Crystal & Space group & System & measured & Functional & Remark & Result \\
\hline
NbPt(011) & Pmma, no. 51 & - & - & DFT (r2SCAN) & - & work function Φ 4.54 eV \\
TlAg7Au8F32 & I422, no. 97 & - & - & PBE0 & - & mean atomic volume 16.2 Å^3/atom \\
CuNbN2 & R-3m, no. 166 & - & - & DFT (r2SCAN) & - & modulus of elasticity in shear 62 GPa; Young's modulus (Y) 170 GPa \\
Sr2CaTeO6 & P2_1/c, no. 14 & - & band gap = 3.75 eV (monoclinic double perovskite, ceramic, UV-vis diffuse reflectance) & hybrid DFT (HSE06) & - & computed direct band gap 5.57 eV; computed band gap with SOC 5.48 eV \\
CuGePSe & R3m & - & - & DFT (r2SCAN) & - & ΔH_f -0.20 eV atom⁻¹ \\
ZnBe3Te4 & I-42m, no. 121 & - & - & the study of doping limits (r²SCAN+rVV10, against HSE06's band edges) & - & E_pin(p-type) − E_VBM -0.85 eV; n-type dopability limit below the conduction-band minimum (CBM) 0.831 eV \\
RuSe2 & Pa-3 & (100) surface & - & HSE06, as a correction to r²SCAN+rVV10 & - & E_vac − E_VBM (HSE06) 5.84 eV; electron affinity (EA) from the HSE06 hybrid functional 4.61 eV \\
Bi3InTe6 & R3m & (11-20) surface & - & DFT (r2SCAN) & on (11−20), nearest to Bi and Te & energy of dissociatively adsorbed H2 with adjacent fragments, using the r²SCAN functional 0.61 eV \\
KCuTe2 & P4/nmm, no. 129 & - & - & DFT (r2SCAN) & - & mass density 5.07 g cm⁻³; energy above the lowest-energy combination of other phases 14 meV atom⁻¹; cohesive energy E_c 2.90 eV atom⁻¹; total density of states (TDOS) at E_F 0.38 per eV per atom \\
CaAl4O7 & C2/c & - & - & DFT (r2SCAN) & with most of the surface rearranged & Wulff shape elongation 1.17; flatness of the minimum-surface-energy crystal shape 1.49; fractional area of the dominant set of symmetry-equivalent faces on the Wulff polyhedron 29 %; average surface energy γ_avg of the Wulff particle 1.31 J m⁻²; formation energy of a 5 nm nanoparticle -3.181 eV atom⁻¹; sphericity Ψ of the equilibrium particle shape 0.903 \\
Sc6TeO12 & R-3, no. 148 & - & - & DD-r²SCANH with spin-orbit coupling & - & computed energy band gap 6.40 eV \\
Mg2AlAsN4 & P1, no. 1 & - & - & derived from HSE06, and from the study of self-trapping (r²SCAN, with the carrier's self-interaction removed), with any spin-orbit correction & - & computed band gap (including any spin-orbit correction) minus the self-trapped hole level depth 2.88 eV \\
Sr2InTaO6 & I4/m & - & Sr2InTaO6 (P21/c): band gap = 3.84 eV (powder, diffuse reflectance) & DFT (r2SCAN) & - & computed energy band gap 4.84 eV \\
Ni2FeO4 & Fd-3m & (100) surface & - & DFT (r2SCAN) & - & r2SCAN molecular adsorption energy of H2 -0.12 eV \\
CsSb3O8 & C2/c & - & - & DFT (r2SCAN) & - & ε_∞ (r2SCAN) 2.91 \\
Cu3Ru4O12 & Im-3, no. 204 & - & - & DFT (r2SCAN) & - & O2 release energy 0.84 eV per molecule; relative mass loss Δm/m_0 for the first O2 release step 2.0 % \\
inverse spinel Zn2SnO4 & Imma, no. 74 & - & - & r²SCANh & - & net magnetic moment μ 0.00 Bohr magnetons per atom \\
AgHg2InTe4 & I-42m & - & - & r²SCANh & - & mean atomic volume 34.5 Å^3/atom \\
PbBiVO5 & C2/m, no. 12 & - & - & DFT (r2SCAN) & - & ΔH_f -1.94 eV atom⁻¹ \\
Fe2CoAl(112) & Immm, no. 71 & - & - & the study of adsorption in BEEF-vdW (on RPBE's structures) & - & standard deviation of the hydrogen adsorption energy over the BEEF-vdW ensemble 0.07 eV; BEEF-vdW ensemble spread in ΔE_ads(CO) 0.13 eV; BEEF-vdW ensemble uncertainty in the adsorption energy difference between H and CO 0.10 eV \\
Ag2SiTe2Se & Cmc2_1, no. 36 & - & - & r²SCAN+rVV10 & - & electron effective mass in the lightest direction 0.09 m₀; heaviest principal electron mass 0.24 m₀; energy of the next band above the CBM at the same k-point, relative to the CBM 0.67 eV; closest approach in energy of the next band to the lowest conduction band in the vicinity of the CBM 0.58 eV; magnitude of the exchange splitting of the conduction band edge 0.00 eV; minimum eigenvalue of the hole effective-mass tensor 0.36 m₀ \\
Hg2ZnTe3 & Cc, no. 9 & neutral mercury vacancy, Hg-rich & - & r²SCAN+rVV10 & - & formation energy 1.19 eV \\
KYGeS4 & P2_1, no. 4 & - & - & DFT (r2SCAN) & - & ΔH_f -1.46 eV atom⁻¹ \\
Bi2SiO5 & Cmc21 & neutral Si vacancy & - & DFT (r2SCAN) & - & vacancy-induced change in total magnetic moment 2 μ_B \\
CaIrGa & Pnma, no. 62 & - & - & DFT (r2SCAN) & - & mass density 8.72 g cm⁻³; energy above the lowest-energy combination of other phases -2 meV atom⁻¹; cohesive energy E_c 4.68 eV atom⁻¹; total density of states (TDOS) at E_F 0.42 per eV per atom \\
Tb4Se5 & I4/m, no. 87 & - & - & r²SCAN+rVV10 & - & ΔH_f -2.18 eV atom⁻¹ \\
InHf3N2 & P63/mmc & (10-12) surface & - & DFT (r2SCAN) & - & work function Φ 3.48 eV \\
ThTi2O6 & C2/m, no. 12 & - & - & HSE06 with spin-orbit coupling & - & computed energy band gap 4.61 eV \\
D03 NdMg3 & - & - & - & DFT (r2SCAN) & - & mass density 3.55 g cm⁻³; energy above the lowest-energy combination of other phases -35 meV atom⁻¹; total density of states (TDOS) at E_F 0.45 per eV per atom \\
SrCrO4(112) & I4_1/a, no. 88 & no spin & - & DFT (r2SCAN) & - & γ_surf 0.51 J m⁻² \\
Zr3BSe3 & P21/m & - & - & DFT (r2SCAN) & - & mean atomic volume 20.8 Å^3/atom \\
Au8Ga & Immm & - & - & DFT (r2SCAN) & - & mean atomic volume 17.4 Å^3/atom \\